First-principles data

1. IGZO (#160): PBEsol mean atomic volume 11.7 Å^3/atom
2. Sn2GeSi5 (#156), biaxially strained by -1.6% in the (0001) plane: GFN1-xTB (tight binding) mean atomic volume 24.2 Å^3/atom
3. intermetallic CuZr2 (#12), at a pressure of 7.5 GPa: PET-MAD-S 1.6 (machine-learned potential) mean atomic volume 18.1 Å^3/atom [observed: CuZr2 (I4/mmm) at ambient pressure: volume = 19.33 Å³/atom (diffraction)]
4. FrYSe2 (francium yttrium selenide) (#166): HSE06 mean atomic volume 33.2 Å^3/atom
5. Y2MoNbSi2 (yttrium molybdenum niobium silicide) (#115): r2SCAN+D3(BJ)-ATM mean atomic volume 19.9 Å^3/atom
6. hexagonal Mn3Ge (P63/mmc), +2.4% biaxial strain in the (0001) plane: HSE06 mean atomic volume 17.0 Å^3/atom
7. TaRu5Si4 (P4/mmm), -0.75% biaxial strain in the (110) plane: SevenNet-0 (machine-learned potential) mean atomic volume 13.3 Å^3/atom
8. intermetallic LaZn2Ga3 (#191): r²SCAN mean atomic volume 18.9 Å^3/atom
9. SrYB2O6 (#148): BLYP mean atomic volume 14.0 Å^3/atom
10. Cd2Hg2S3Te (#6): Stillinger-Weber (force field) mean atomic volume 26.9 Å^3/atom
11. Sc4Zr2Bi2ON (#139): rMS-RPBEl mean atomic volume 18.7 Å^3/atom
12. intermetallic WIr3 (#221): HSE12 mean atomic volume 14.3 Å^3/atom [observed: WIr3 (P63/mmc): volume = 14.35 Å³/atom (diffraction)]
13. CsMgSbCl6 (#149): PET-OMat-S (machine-learned potential) mean atomic volume 35.1 Å^3/atom
14. Au2ZnSiS4 (#31), biaxially strained by -2.4% in the (001) plane: PBEsol mean atomic volume 19.6 Å^3/atom
15. LuAl2N3 (Imm2): r²SCAN mean atomic volume 12.2 Å^3/atom
16. niobium monoselenide (#187): MS2 mean atomic volume 17.5 Å^3/atom
17. Li2BaI4 (lithium barium iodide) (#12): LC-ωPBE mean atomic volume 42.1 Å^3/atom
18. CaZnP (calcium zinc phosphide) (#12): PBEsol mean atomic volume 20.5 Å^3/atom
19. SnPbSi2O8 (Cmm2): HSE06 mean atomic volume 10.1 Å^3/atom
20. Zr2SnS6 (zirconium tin sulfide) (#12): HSE06+D3(BJ) mean atomic volume 21.7 Å^3/atom
21. Mo3SSe4Te (#8), biaxially strained by -1.2% in the (100) plane: r2SCAN+D3(BJ) mean atomic volume 20.7 Å^3/atom
22. Ga4Te3Se3 (#1), at a pressure of 8 GPa: r²SCAN mean atomic volume 24.3 Å^3/atom
23. Ti4TaV3Mn2 (Amm2), +1% uniaxial strain along [100]: PBEsol mean atomic volume 14.1 Å^3/atom
24. Ca2Pd3Si (R-3m), +2% biaxial strain in the (11-20) plane: PET-OMat-S (machine-learned potential) mean atomic volume 19.0 Å^3/atom
25. Al2SeS (#156): HSE06+D3 mean atomic volume 23.7 Å^3/atom
26. K2NbRuO6 (potassium niobium ruthenium oxide) (#225): r²SCAN mean atomic volume 12.2 Å^3/atom
27. intermetallic CaYCuZn (#216): HSE06 mean atomic volume 22.9 Å^3/atom
28. BiPO4 (Cmcm): PBEsol mean atomic volume 13.3 Å^3/atom [observed: BiPO4 (P21/m): volume = 13.44 Å³/atom (diffraction)]
29. intermetallic Cr2W (#69): WC mean atomic volume 12.9 Å^3/atom
30. MgZn2O3 (magnesium zinc oxide) (#119), at a pressure of 6 GPa: r²SCAN mean atomic volume 11.4 Å^3/atom
31. AgH3NI (#11): r²SCAN mean atomic volume 16.4 Å^3/atom
32. TiV2TaC4 (titanium vanadium tantalum carbide) (#160): HISS mean atomic volume 9.5 Å^3/atom